WVO₄ (Cmmm), moments aligned ferromagnetically / TPSS / DOS within ~0.4 eV of EF: 0.385 states/eV per atom / spin polarisation near the Fermi level: 55.88 % / highest spin magnetic moment among all atomic sites: 1.434 μ_B
ordered Cd₀.₈Hg₀.₂Te (Cm) / SCAN / calculated direct band gap: 0.574 eV; vs measured: Cd0.8Hg0.2Te (alloy, F-43m): band gap 1.05 eV (300 K, optical transmission)